Calculated properties

crystal & symmetry & case & functional & remark & mean atomic volume [A^3/atom] & experimental value \\
\hline
Pb3ZrTi2O9 & P4/mmm, No. 123 & - & PBEsol & - & 13 & - \\
Ta3FeS6 & P6322 & -1.5% uniaxial strain along [0001] & PBEsol & - & 16 & - \\
TaReS2Te2 & Imm2 & +3% biaxial strain in the (010) plane & SevenNet-0 (machine-learned potential) & doubtful: it relaxed to a cell whose proportions differ from the given one's by over 8% & 24 & - \\
SnPb5Ge6 & P-4m2, No. 115 & - & PET-OMAD-S (machine-learned potential) & - & 31 & - \\
CaMgCl4 & P-3m1, No. 164 & - & PBE+D3(BJ) & - & 25 & - \\
Ga4C & P-43m, No. 215 & external pressure of 8 GPa & r2SCAN & - & 15 & - \\
CrB2 & P6_3/mmc, No. 194 & external pressure of 8 GPa & PET-MAD-S 1.6 (machine-learned potential) & - & 7 & CrB2 (P6/mmm) at ambient pressure: volume = 7.82 Å³/atom (diffraction) \\
PbZnSiS4 & R3m, No. 160 & external pressure of 4.5 GPa & optB88-vdW & - & 21 & - \\
Sn2Sb2Te5 & R3m & +1% biaxial strain in the (0001) plane & r²SCAN+rVV10 & - & 33 & - \\
PbTiO3 & P4mm & +2.4% biaxial strain in the (001) plane & PBEsol & - & 13 & unstrained PbTiO3 (P4mm): volume = 12.67 Å³/atom (158 K, diffraction) \\
hcp Ir & - & under biaxial strain of -3% in the (11-20) plane & GFN1-xTB (tight binding) & - & 15 & unstrained Ir (Fm-3m): volume = 14.15 Å³/atom (diffraction) \\
β-Sn3N4 & - & under biaxial strain of -3% in the (0001) plane & revPBE+D3(BJ) & - & 16 & - \\
ordered Ta1.5Nb0.5O5 & Pmm2, No. 25 & - & PET-MAD-S 1.6 (machine-learned potential) & - & 12 & - \\
ordered Cd0.5Hg0.5I2 & P-4m2, No. 115 & under biaxial strain of -1.5% in the (001) plane & PBE+D3 & - & 42 & - \\
RuCoNi & P3m1, No. 156 & under biaxial strain of +3% in the (0001) plane & PBEsol & - & 12 & - \\
Li2HfWO6 & C2 & +1.6% uniaxial strain along [001] & PBE & - & 13 & - \\
GeSi2O6 & C2, No. 5 & - & PET-OMAD-S (machine-learned potential) & - & 13 & - \\
Fe2CoPt & P2/m & - & PET-OMat-S (machine-learned potential) & - & 13 & - \\
YScO3 & P6_3/mmc, No. 194 & - & PET-OMat-S+D3(BJ) (machine-learned potential) & - & 14 & - \\
GeAs2STe3 & Imm2 & at 1 GPa & PBE & - & 27 & - \\
Sr2ZrTiO6 & P4mm & - & PBE & - & 14 & - \\
K2TaVO6 & Fm-3m, No. 225 & - & PBE & - & 12 & - \\
BaSnNb2O6 & P4/mmm, No. 123 & under biaxial strain of -1% in the (001) plane & SevenNet-0 (machine-learned potential) & - & 14 & - \\
K3NaMnO4 & C2/c & - & PBE+U & - & 20 & - \\